DFT results

The (1 2 1) facet of Li6Cu4Be5Sn4SiS20 in I-4 was studied in r²SCAN (remark: may be polar), where its specific surface energy equals 0.55 J/m². ScZrTa2C4 in P2/m (slab: large) was studied in r²SCAN, where its H adsorption energy (r2SCAN) equals -0.53 eV, its S adsorption energy (r2SCAN) equals -1.26 eV and its r2SCAN adsorption energy of H relative to that of S equals 0.73 eV. Within r2SCAN+rVV10, without spin-orbit coupling, over all directions, beta-NaFeO2-type LiGaSe2 is found to have a me* of 0.31 m_0. Within r2SCAN+rVV10, against HSE06's band edges, interstitial H (H_i) in Be4PoSe3 in I-42m is found to have a trap depth of the deepest defect level, relative to the nearest band edge of 0.98 eV, an EC − ED of 1.67 eV, an acceptor energy level EA measured from the top of the valence band of 0.98 eV and an E_f(H_i⁺, EF = E_VBM) of 1.26 eV. Al3RuO6 in R32 was studied in r²SCAN, where its formation enthalpy equals -2.68 eV/atom. Within r2SCAN+rVV10, (AsH3)(H2S)3(As4S4)4 in P1 is found to have a crystallographic density Dx of 3.10 g/cm^3, a ΔE vs. competing phases of 27 meV/atom and a cohesive energy per atom of 3.05 eV/atom. The (310) surface of Ni12Si in Im-3 was studied in r²SCAN, where its work function Φ equals 4.80 eV. Within HSE, ZrTiO4 in C2/c is found to have a theoretical direct gap Eg^dir of 4.86 eV. When ZrTiO4 (alloy, Pbcn) is measured, the band gap is 3.65 eV (diffuse reflectance at room temperature).